Simulation summary

Within r2SCAN with spin-orbit coupling, rhombohedral BiI3 (on the r2SCAN+rVV10 structure) is found to have a calculated energy gap of 1.51 eV. As measured, BiI3 (R-3) has a band gap of 1.7 eV (direct).

Eu (space group Im-3m) was studied in HSE06+D3, where its incompressibility equals 14 GPa. In the lab, Eu (bcc, Im-3m) shows a bulk modulus of 8.3 GPa (300 K).

Within r2SCAN+D3, orthorhombic FeSi2 is found to have a formation energy from the elements of -0.34 eV per atom. Experiment gives it a formation enthalpy of -19.4 kcal/mol (β-lebeauite, 298 K).

rutile TiO2 (space group P42/mnm) was studied in RPBE, where its calculated energy gap equals 1.87 eV. When it is measured, the band gap is 3.0 eV (rutile).

Within r2SCAN+D4, Ta2AlC MAX phase (space group P63/mmc) is found to have an incompressibility of 211 GPa. When Ta2AlC (P63/mmc) is measured, the bulk modulus is 251 GPa (by compression in a diamond-anvil cell).

Au2Ti (space group I4/mmm) was studied in AM05, where its volume per atom equals 16.4 Å3/atom. Experiment gives Au2Ti (I4/mmm) a volume of 16.74 Å³/atom (diffraction).

rock-salt LiCl (space group Fm-3m) was studied in PBE0, where its a equals 5.113 Å. In experiments on it, a = 5.15 Å (rock salt).

ZnBr2 (space group I41/acd) was studied in MS2, where its a equals 12.044 Å and its c-axis lattice parameter equals 21.318 Å. Measurements on it find a = 11.434, c = 21.8 Å.

CrBr3 (space group R-3) was studied in r2SCAN0, where its a equals 6.371 Å and its c-axis lattice parameter equals 19.252 Å. As measured, CrBr3 (R-3) has a = 6.308 Å (BiI3 type).

AgAsSe2 (space group R-3m) was studied in r²SCAN, where its formation energy from the elements equals -0.08 eV per atom. When AgAsSe2 (phase not stated) is measured, the formation enthalpy is -54.4 kJ/mol (298 K, EMF).

Within optB86b-vdW, alpha-Bi2Se3 is found to have an a of 4.164 Å and a c-axis lattice parameter of 28.916 Å. When it is measured, a = 4.14, c = 28.7 Å (tetradymite, 298 K).

Within B3LYP, EuSe2 (space group I4/mcm) is found to have an a of 6.528 Å and a c-axis lattice parameter of 8.047 Å. Experiment gives it a = 6.396, c = 7.859 Å (tetragonal, single crystal, 273 K, single-crystal X-ray diffraction).